Computed values

## Pt7Ni4 (P-1)
PBEsol+DMFT results
largest long-lived d-shell local moment in the paramagnetic state: 0.392 μB
largest equal-time local magnetic moment of any d shell: 1.058 μB
quasiparticle mass enhancement 1/Z: 1.614

## NiLi8 (I4/mmm)
r2SCAN results
crystal density: 1.242 g/cm3
mean distance between the nickel site and the 12 closest atoms: 2.745 Å

## Co2FeAl (Fm-3m)
WC results
net spin moment: 1.24 μB/atom
experiment: saturation moment per atom = 1.175 μB (polycrystal, 10 K, M-H loop)

## VF4 (P21/c), AFM, alternating (001) planes
vdW-DF-cx results
V/N: 12.8 Å^3/atom
experiment: VF4 (P21/c): volume = 12.83 Å³/atom (diffraction)

## ordered InP0.4As0.4Sb0.2 (C2)
HSE06 results
calculated Eg: 0.65 eV

## C4H12F4O2S2Sn2 (P-1), at 6 GPa
LMBJ results
calculated minimum direct band gap: 5.142 eV

## TaIrCuIn (F-43m)
optPBE-vdW results
calculated Eg: 0.23 eV

## BeMg3S4 (I-42m)
HSE06 results
calculated minimum direct band gap: 4.536 eV
hole effective mass mh* harmonically averaged over directions: 0.634 m_0